PBEsol+SOC gives Fe3Pt in Pm-3n (++− spin pattern) a density of states within about 0.2 eV of the Fermi level of 1.144 states/eV per atom, a largest spin moment on one atom of 2.650 μB, a largest orbital moment on one atom, in size of 0.083 μB and an energy relative to the parallel start of 141.5 meV per Fe atom. When Fe3Pt (ordered fcc, Pm-3m) is measured, the ordered moment is 2.7 μB (for Fe).
PBEsol+D3 predicts that chalcopyrite ZnSnP2 in I-42d (+3% equibiaxial strain in (110), other strain components zero) has an energy relative to the unstrained cell of 22.15 meV/atom and a mean in-plane stress, positive in tension of 4.968 GPa.
MACE-MPA-0 (machine-learned potential) gives U3O8 in Cmmm (started as Cmmm) a volume of 15.5 Å³ per atom. In the lab, U3O8 (C222) shows a volume of 15.08 Å³/atom (diffraction).
PBEsol predicts that Ti2Pd3Au4 in C2/m has a lowest optical phonon at the zone centre (negative if imaginary) of 73.48 cm⁻¹.
PET-OMAD-S (machine-learned potential) predicts that Cu6Hf2TaAs6 in P-31m (+3% biaxial strain in the (11-20) plane, other dimensions held) has an energy relative to the unstrained cell of 23.11 meV/atom and a mean in-plane stress, positive in tension of 6.977 GPa.
HSE06 gives ScB3N4 in P-43m a density of 3.586 g/cm³, a mean distance to the nearest neighbour of 1.688 Å, a lattice constant a of 3.953 Å and a mean distance from the B site to its 4 nearest neighbours of 1.655 Å.
PBEsol gives InSbSTe2 in Cm an energy of formation of 0.00 eV per atom.
HSE06 predicts that HfPtSe2Te2 in P-3m1 has a calculated band gap of 0.00 eV.
PBEsol predicts that Mo3Zn in Pm-3n has a density of states within about 0.2 eV of the Fermi level of 0.656 states/eV per atom, a shear modulus (Hill average) of 112.5 GPa, a Young's modulus (Hill average) of 292.6 GPa, an elastic constant C11 of 446.0 GPa, an elastic constant C12 of 143.8 GPa and an elastic constant C44 of 92.22 GPa.
PET-MAD-S 1.6 (machine-learned potential) predicts that ScZr2Au3Al3 in Amm2 has a shear modulus (Hill average) of 51.96 GPa, a Young's modulus (Hill average) of 136.9 GPa, a Poisson's ratio (Hill average) of 0.317, a longitudinal speed of sound in a polycrystal of 4.643 km/s, a transverse speed of sound in a polycrystal of 2.403 km/s and an elastic Debye temperature of 303.1 K.
r²SCAN gives NiZrGeAs in P4/nmm (+0.75% shear strain between [110] and [001]) a net moment of 0.09 μB per atom.
r²SCAN predicts that V7Mo2 in C2/m (at 2 GPa) has a density of states within about 0.2 eV of the Fermi level of 1.291 states/eV per atom.
MACE-MPA-0 (machine-learned potential) gives LaZr2Ge in Cmcm an energy of formation of -0.50 eV per atom.
rVV10 gives ZrTeFI in R3m (ordered R3m structure with 40% unlike-atom pairs) a volume of 25.7 Å³ per atom.
PBEsol+SOC predicts that CeAuOS in Cmme (+1.8% shear strain between [010] and [001]) has a calculated band gap of 0.00 eV.
vdW-DF3-opt2 predicts that Ag2SnTiTe4 in Fmm2 (remark: doubtful: it includes the strain energy of another functional's geometry) has an energy of formation of -0.20 eV per atom.
HSE06 predicts that Mg6Pd2AlGa in Pmm2 has a density of states within about 0.2 eV of the Fermi level of 0.302 states/eV per atom.
LDA gives SnPt2S2Se4 in P3m1 a density of states within about 0.2 eV of the Fermi level of 0.116 states/eV per atom.
HSE06 predicts that LaTi7O12 in Im-3 has a largest spin moment on one atom of 0.946 μB.
r²SCAN predicts that ZrSc2Pt3Hg3 in Amm2 has an energy of formation of -0.75 eV per atom.
r²SCAN predicts that Pd2B in Pnnm (+2.25% biaxial strain in the (001) plane) has a density of states within about 0.2 eV of the Fermi level of 0.269 states/eV per atom, an energy relative to the unstrained cell of 9.865 meV/atom and a mean in-plane stress, positive in tension of 5.442 GPa.
HSE06 predicts that Zn4O3S in I-42m (uniaxially strained by +0.8% along [110]) has a lattice constant a of 4.838 Å, a lattice constant c of 9.388 Å, a density of 5.162 g/cm³, a mean distance to the nearest neighbour of 2.038 Å, a shortest distance from O to its first shell of neighbours of 1.996 Å and a longest distance from O to its first shell of neighbours of 2.025 Å.
PBEsol gives CoPt2 in I41/amd (AFM, alternating (110) planes) a volume of 13.7 Å³ per atom.
HSE06 predicts that an atomically thin sheet of Al2Si2P3Br3 has a lattice constant a of 6.544 Å, a mean distance to the nearest neighbour of 2.234 Å and a height between the outermost atoms of 3.958 Å.
PBEsol gives CrRuFeGa in F-43m (in the unit cell of CrRuFeAl) (remark: doubtful: two programs disagree under PBEsol) an extinction coefficient at 589 nm of 4.796.
r²SCAN gives Rh5Al3 in Cmmm ((001) biaxial strain, ε = +0.5%) a lattice constant a of 6.412 Å, a lattice constant b of 8.333 Å, a lattice constant c of 4.074 Å, a density of 9.085 g/cm³, a mean distance to the nearest neighbour of 2.563 Å and a shortest distance from Al to its first shell of neighbours of 2.495 Å.
LDA gives Al2Si2O7 in Fd-3m a volume of 8.2 Å³ per atom.
LDA+U predicts that Ba2CoZnO2S2 in P3m1 ((0001) biaxial strain, ε = +3.6%) has a calculated band gap of 1.52 eV.
PBEsol gives BaZn2Si in R3m an elastic constant C13 of 26.49 GPa, an elastic constant C33 of 77.61 GPa, an elastic constant C44 of 32.14 GPa, a Poisson's ratio (Hill average) of 0.262, a longitudinal speed of sound in a polycrystal of 4.057 km/s and a transverse speed of sound in a polycrystal of 2.303 km/s.
TASK predicts that C2F3N in Cmc21 (at 3 GPa) has a mean electron mass of 2.25 electron masses.
optPBE-vdW gives BaCeCo2O6 in P4/mmm (remark: doubtful) a net moment of 0.16 μB per atom.
PBEsol gives Co4Fe3Ni in P-4m2 (at 3 GPa) (remark: doubtful) a magnetocrystalline anisotropy (positive for an easy axis) of -0.030 meV/atom and a magnetocrystalline anisotropy per volume (positive for an easy axis) of -0.456 MJ/m³.